First-principles data

compound; symmetry; case; theory; remark; mean atomic volume [Å³/atom]; measured
O6P4S; P21/c; at 1 GPa; PET-OMat-S+D3(BJ) (machine-learned potential); -; 15.0; -
zinc-blende magnesium selenide; -; -; DFT-PBEsol; -; 26.1; -
ClCuO; Pna21; -; rVV10; -; 17.6; -
SrPdPb3; I4mm; -; PET-OMat-S (machine-learned potential); -; 30.3; -
orthorhombic-II hafnium(IV) oxide; -; -1% uniaxial strain along [010]; PET-MAD-S 1.6 (machine-learned potential); -; 9.9; unstrained HfO2 (P21/c): volume = 11.53 Å³/atom (diffraction)
MnFe3Te4; P-42m; -; DFT-HSE06; doubtful; 29.9; -
Ni4Zr3; I4/mmm; -; MACE-MPA-0 (machine-learned potential); -; 15.9; -
Li2Se3Sn2; C2/m; -; DFT-r2SCAN; -; 24.8; -
BiGa2O8Ta; Cmmm; at 6 GPa; DFT-r2SCAN; -; 11.0; -
IrSi2Zr2; Immm; -; DFT-PBEsol; -; 16.4; -
BiBr6InRb2; Fm-3m; -; DFT-r2SCAN; -; 40.6; -
Pb2MnWO6 (lead manganese tungstate); Fm-3m; -; DFT-r2SCAN; -; 13.3; -